{"formula": "PtCrO₂", "sg": "R3̄m, rhombohedral", "xc": "DFT (r2SCAN)", "remark": "not the ground state", "calculated band gap [eV]": 0.0}
{"formula": "beta-NaFeO2-type MgSiN₂", "case": "uniaxial strain ∥ [100]: +2%", "experimental value": "unstrained MgSiN2 (wurtzite-type superstructure, orthorhombic, Pna21): band gap = 5.6 eV (powder, X-ray absorption and emission spectroscopy)", "xc": "DFT-PBE", "calculated band gap [eV]": 3.9}
{"formula": "VAsCl", "sg": "Amm2", "case": "-3% biaxial strain in the (100) plane", "xc": "PBE+D3(BJ)", "calculated band gap [eV]": 0.0}
{"formula": "In2GaAlO6", "sg": "P-6m2", "xc": "rSCAN", "calculated band gap [eV]": 2.4}
{"formula": "ScGa₂BP₄", "sg": "Pm, monoclinic", "xc": "PBE0", "calculated band gap [eV]": 2.2}
{"formula": "LiPb2O6I", "sg": "Fm-3m", "case": "+1.5% biaxial strain in the (111) plane", "xc": "HSE06@PBE", "calculated band gap [eV]": 3.9}
{"formula": "InGaSSe", "sg": "R3m, rhombohedral", "case": "under biaxial strain of +1.6% in the (0001) plane, other dimensions fixed", "xc": "PBE+D3(BJ)", "calculated band gap [eV]": 0.5}
{"formula": "wurtzite BAs", "experimental value": "BAs (zincblende, F-43m): band gap = 1.82 eV", "xc": "GFN1-xTB (tight binding)", "calculated band gap [eV]": 2.0}
{"formula": "ordered Mg₀.₅Zn₀.₅O", "sg": "P3m1, trigonal", "experimental value": "Mg0.5Zn0.5O (alloy, P63mc): band gap = 4.5 eV (film)", "xc": "DFT (LDA)", "calculated band gap [eV]": 1.8}
{"formula": "Ga₂NAs", "sg": "P3m1, trigonal", "case": "constrained to the Ga₂NP lattice", "xc": "DFT-PBEsol", "calculated band gap [eV]": 0.0}
{"formula": "Ca₂FeCoO₆", "sg": "Fm3̄m, cubic", "xc": "DFT (LDA)", "calculated band gap [eV]": 0.0}
{"formula": "rock-salt CsCl", "sg": "Fm-3m", "experimental value": "CsCl (Pm-3m): band gap = 8.3 eV", "xc": "revPBE+D3", "calculated band gap [eV]": 5.0}
{"formula": "SnCl₃", "sg": "P3̄1m, trigonal", "xc": "rSCAN", "calculated band gap [eV]": 0.0}
{"formula": "MgSnO₂", "sg": "I4mm, tetragonal", "xc": "hybrid DFT (HSE06)", "calculated band gap [eV]": 2.9}
{"formula": "TaCr₄C₅", "sg": "R3̄m, rhombohedral", "xc": "MS2", "calculated band gap [eV]": 0.0}
{"formula": "tetradymite-type Sb₂SeTe₂", "sg": "R3̄m, rhombohedral", "case": "uniaxial strain ∥ [112̄0]: +1.5%", "experimental value": "unstrained Sb2SeTe2 (R-3m): band gap = 0.34 eV (296 K, optical transmission)", "xc": "PBEsol0", "remark": "doubtful: the step to a band edge, which was taken from another method's bands, may not hold here", "calculated band gap [eV]": 0.2}
{"formula": "ScAl₃O₆", "sg": "Cm, monoclinic", "case": "constrained to the GaAl₃O₆ lattice", "xc": "DFT (LDA)", "calculated band gap [eV]": 3.8}
{"formula": "AlN", "case": "uniaxial strain ∥ [112̄0]: -1%", "experimental value": "unstrained AlN (adamantine, P63mc): band gap = 6.2 eV (300 K)", "xc": "GW (G0W0@PBE)", "calculated band gap [eV]": 5.6}
{"formula": "BiCu₃S₃", "sg": "R3̄, rhombohedral", "case": "(0001) in-plane biaxial strain of +0.8%", "experimental value": "unstrained BiCu3S3 (P212121): optical gap = 1.2 eV (direct forbidden Tauc fit, optical absorption)", "xc": "PBE+D3", "calculated band gap [eV]": 0.6}
{"formula": "ordered Ti₀.₅Zr₀.₅O₂", "sg": "Cmmm, orthorhombic", "experimental value": "Ti0.5Zr0.5O2 (alloy, Pbcn): band gap = 3.65 eV (diffuse reflectance at room temperature)", "xc": "GW (G0W0@PBE)", "calculated band gap [eV]": 3.5}
{"formula": "HfCrFe₂", "sg": "P4/mmm, tetragonal", "case": "uniaxial strain ∥ [001]: -3.6%", "xc": "PW91", "calculated band gap [eV]": 0.0}
{"formula": "NaMgF₃", "sg": "Pnma, orthorhombic", "case": "uniaxial strain ∥ [100]: +4.5%", "xc": "HSE03", "calculated band gap [eV]": 8.8}
{"formula": "SnSb", "sg": "P4/mmm, tetragonal", "case": "uniaxial strain ∥ [110]: +1.5%", "experimental value": "unstrained SnSb (alloy, R-3m): band gap = 0 eV (metallic, no gap)", "xc": "PBE+D3(BJ)", "calculated band gap [eV]": 0.0}
{"formula": "CuCo₂AlO₄", "sg": "C2/m, monoclinic", "case": "at a pressure of 12 GPa", "xc": "DFT-PBEsol", "calculated band gap [eV]": 0.0}
{"formula": "SnReTe₄", "sg": "P3m1, trigonal", "xc": "RPBE", "calculated band gap [eV]": 0.0}
{"formula": "ordered MoS₁.₅Se₀.₅", "sg": "P3m1, trigonal", "case": "uniaxial strain ∥ [11̄00]: +3%", "experimental value": "MoS1.5Se0.5 (alloy, P63/mmc): optical gap = 1.79 eV (1 layer, photoluminescence)", "xc": "HSEsol", "calculated band gap [eV]": 1.1}
{"formula": "Si₆GeSn₅", "sg": "P3m1, trigonal", "xc": "DFT-PBE", "calculated band gap [eV]": 0.0}
{"formula": "NaZnHCl₂", "sg": "Pmmm, orthorhombic", "case": "at a pressure of 20 GPa", "xc": "HSE06@PBE", "calculated band gap [eV]": 3.4}
{"formula": "Cd₂Zn₂S₃Se", "sg": "P3m1, trigonal", "case": "under biaxial strain of +1.5% in the (0001) plane, other dimensions fixed", "xc": "PBEsol+D3(BJ)", "calculated band gap [eV]": 0.7}
{"formula": "ordered Sn₀.₂Si₀.₈C", "sg": "Imm2, orthorhombic", "case": "(001) in-plane biaxial strain of +0.5%", "xc": "DFT-PBEsol", "calculated band gap [eV]": 0.9}
{"formula": "Sc4InN5", "sg": "R-3m", "case": "+3% biaxial strain in the (0001) plane, other dimensions held", "xc": "DFT (r2SCAN)", "calculated band gap [eV]": 0.9}
{"formula": "MgCdHgSe3", "sg": "P3m1", "xc": "hybrid DFT (HSE06)", "calculated band gap [eV]": 1.2}